{"compound": "SnSi2Ge3", "space_group": "I-4m2", "system": "+2% uniaxial strain along [001]", "method": "PET-OMat-S (machine-learned potential)", "volume [Å³ per atom]": 24.6}
{"compound": "GeSc2Te4", "space_group": "R-3m", "system": "+1% biaxial strain in the (0001) plane", "method": "r2SCAN+rVV10", "volume [Å³ per atom]": 29.5}
{"compound": "Fe2OsP8Ru", "space_group": "C2/m", "system": "+1% uniaxial strain along [001]", "method": "DFT-HSE06", "volume [Å³ per atom]": 13.5}
{"compound": "InMgPdTi", "space_group": "P4mm", "method": "DFT-PBEsol", "volume [Å³ per atom]": 17.8}
{"compound": "BaMgPd2Zn2", "space_group": "P-3m1", "system": "+1% biaxial strain in the (11-20) plane", "method": "DFT-PBEsol", "volume [Å³ per atom]": 21.0}
{"compound": "Au3Si", "space_group": "Pm-3m", "method": "r2SCAN+rVV10", "volume [Å³ per atom]": 16.8}
{"compound": "AgCuPd", "space_group": "P3m1", "method": "EAM (force field)", "volume [Å³ per atom]": 14.8}
{"compound": "SrNiSi3", "space_group": "Fmm2", "method": "SG4", "volume [Å³ per atom]": 16.6}
{"compound": "AlGaNAs", "space_group": "Pmc21", "method": "PET-OMat-S (machine-learned potential)", "volume [Å³ per atom]": 16.4}
{"compound": "ordered LiGaS1.5Se0.5", "space_group": "C2", "method": "DFT-r2SCAN", "volume [Å³ per atom]": 20.8}
{"compound": "orthorhombic P2W", "system": "+2% biaxial strain in the (100) plane", "method": "DFT-HSE06", "volume [Å³ per atom]": 14.9, "experimental value": "unstrained P2W (Cmc21): volume 14.64 Å³/atom (diffraction)"}
{"compound": "C4HfTaV2", "space_group": "Cmmm", "method": "SevenNet-l3i5 (machine-learned potential)", "volume [Å³ per atom]": 10.7}